DFT results

1. GaIn3N4 (space group Cm): mBJ computed band gap 1.0 eV
2. HfGeSiN4 (space group Cm), +2.4% biaxial strain in the (001) plane: DFT (PBE) average volume per atom 12 Å^3/atom
3. RbS$_{2}$Y (space group R$\bar{3}$m): PET-OMAD-S (machine-learned potential) lowest q = 0 optical phonon frequency ν$_{opt}$ (minus sign if imaginary) 75.97 1/cm
4. Ruddlesden–Popper Ba$_{3}$O$_{7}$Zr$_{2}$, shear strain of +1.5% between the [110] and [001] directions: optB88-vdW orientationally averaged effective hole mass (harmonic average) 1.369 m0, strain energy E$_{s}$ 0.568 meV per atom, τ 0.725 GPa
5. TaNbN2 (space group P-6m2), +3.6% uniaxial strain along [1-100], other dimensions held: DFT (PBE) strain energy E$_{s}$ 24.77 meV per atom, uniaxial stress σ (positive in tension) 19.64 GPa
6. AlHO$_{2}$ (space group Pmmn): PBE+D3(BJ) average volume per atom 8 Å^3/atom [measured: AlHO2 (Pnma): volume = 7.38 Å³/atom (diffraction)]
7. O$_{4}$TaW (space group I$\bar{4}$m2): DFT (PBEsol) (remark: without LO-TO splitting) highest Γ-point phonon frequency 625 1/cm
8. MgSe$_{2}$Zn (space group P3m1): SevenNet-l3i5 (machine-learned potential) incompressibility 48 GPa